DFT results

Q: What does PBE give for the tungsten titanium vanadium oxide WTiV2O8 [P2/m] (under 2 GPa pressure)?
A: The volume is 11 Å³/atom.

Q: What does PBEsol give for the titanium oxide TiO2 [P6222] (shear strain of +4.5% between the [1-100] and [11-20] directions)?
A: The energy relative to the unstrained cell is 2.412 meV/atom and the shear stress is 0.875 GPa.

Task: estimate the MACE-MPA-0 (machine-learned potential) result for HgB2TiO6 [R-3] (+0.75% biaxial strain in the (0001) plane).
Answer: volume 11 Å³/atom

Task: estimate the r²SCAN result for Pb2HfTiO6 [Fm-3m] (+1.5% biaxial strain in the (001) plane).
Answer: calculated smallest direct gap 2.827 eV

Task: estimate the vdW-DF-cx result for the indium gallium sulfide InGaS3 [R32] ((0001) plane strained biaxially by -0.8%).
Answer: calculated smallest direct gap 0.658 eV
As measured, unstrained InGaS3 (P61) has a band gap of 2.73 eV (imaging spectroscopic ellipsometry).

Task: estimate the HSEsol result for the indium gallium phosphide InGa2P3 [P3m1].
Answer: calculated smallest direct gap 1.835 eV

Task: estimate the PBEsol result for the calcium chromium oxide Ca2Cr2O5 [Pbam] ((001) plane strained biaxially by +2%) (remark: not the ground state).
Answer: magnetic moment 0.7 μB/atom

Q: What does RPBE give for ordered Sn0.25Si0.75 [R3m] (+1.5% axial strain in the [0001] direction)?
A: The calculated band gap is 0.2 eV.

Q: What does PBEsol give for GeHf5N8 [F-43m]?
A: The density is 10.25 g/cm³, the mean distance to the nearest neighbour is 2.038 Å, the lattice constant a is 8.872 Å and the mean distance from the Hf site to its first shell of neighbours is 2.158 Å.

Q: What does GFN1-xTB (tight binding) give for CuPt-ordered GaP0.5As0.5 [R3m]?
A: The elastic constant C44 is 30.41 GPa, the Poisson's ratio (Hill average) is 0.273, the Vickers hardness (empirical estimate) is 5.074 GPa, the longitudinal speed of sound in a polycrystal is 4.950 km/s, the transverse speed of sound in a polycrystal is 2.764 km/s and the elastic Debye temperature is 321.4 K.

Q: What does PBEsol give for GeSi2N4 [Cc]?
A: The calculated smallest direct gap is 3.240 eV.

Q: What does PBE give for MoNbCN [R3m] (remark: doubtful: it includes the strain energy of another functional's geometry)?
A: The formation energy is -0.4 eV/atom.